DFT results

| Formula | Symmetry | Case | experiment | Theory | Remark | Result |
|---|---|---|---|---|---|---|
| HfZrGeP | R3m | - | - | HISS | - | calculated band gap 0.00 eV |
| rhombohedral AuLaO₂ | R3̄m | - | - | DFT (r2SCAN) | without LO-TO splitting | highest-frequency Γ mode without LO–TO splitting 638 cm⁻¹ |
| tetragonal HgMgTe₂ | P4̄m2 | - | - | DFT-PBEsol | - | K0 39 GPa |
| tetragonal CoFe₈ | I4/mmm | - | - | DFT (r2SCAN) | - | density of states within about 0.2 eV of the Fermi energy 1.562 states/eV per atom |
| cubic AlAu₂Ce | Fm3̄m | - | - | DFT (LDA) | doubtful: the average over energy may be far from the value at the Fermi level itself, and can even change the other way | density of states within about 0.2 eV of the Fermi energy 1.464 states/eV per atom |
| orthorhombic CdHg₃Te₄ | Amm2 | +1.8% shear, axes [001] and [100] | - | Stillinger-Weber (force field) | - | strain energy per atom 0.647 meV/atom; τ 0.344 GPa |
| rhombohedral MnO₃Si | R3̄ | at the lattice parameters of MnGeO₃ | - | BLYP | - | net magnetization 0.00 μB/atom |
| rhombohedral Br₆SnZr | R3̄ | - | - | hybrid DFT (HSE06) | - | lattice parameter along the a axis 6.990 angstrom; lattice constant c 19.09 angstrom; theoretical density 4.252 g/cm3; mean NN distance 2.676 angstrom |
| trigonal Al₃GaN₆Sc₂ | P3m1 | - | - | DFT-PBEsol | - | hole conductivity effective mass (directional harmonic mean) 0.677 m_e; arithmetic mean of the Voigt and Reuss shear moduli 158.9 GPa; Young's modulus E in the Hill approximation 389.5 GPa; elastic modulus C11 487.2 GPa; elastic modulus C12 129.7 GPa |
| orthorhombic GeHfPdSi | Pmn2₁ | - | - | optPBE-vdW | - | density of states within about 0.2 eV of the Fermi energy 0.398 states/eV per atom |
| tetragonal Fe₂PbS₄ | I4/m | - | - | LDA+U | - | largest local magnetic moment (spin contribution) 3.736 Bohr magnetons |
| GeSb2S4 | R-3m | - | - | DFT (LDA) | - | V/N 21.6 A^3/atom |
| orthorhombic As₃Pd₄SbSr₄ | Imm2 | - | - | DFT (r2SCAN) | - | theoretical density 6.298 g/cm3; mean NN distance 2.757 angstrom; lattice parameter along the a axis 4.353 angstrom; b 18.13 angstrom; lattice constant c 7.503 angstrom; average nearest-neighbor distance around Sb (CN = 3) 2.591 angstrom |
| cubic HgTe | F4̄3m | +1.5% isotropic strain within the (110) plane | unstrained HgTe (F-43m): volume 34.01 Å³/atom (diffraction) | r2SCAN+D3(BJ)+SOC | - | V/N 35.0 A^3/atom |
| orthorhombic F₂OSe | Pca2₁ | - | - | PET-OMAD-S+D3(BJ) (machine-learned potential) | - | frequency of the lowest Γ-point optical mode (negative values denote imaginary frequencies) 42.35 cm⁻¹ |
| tetragonal As₂Ga₃InP₂ | P4̄m2 | - | - | DFT (r2SCAN) | - | V/N 22.8 A^3/atom |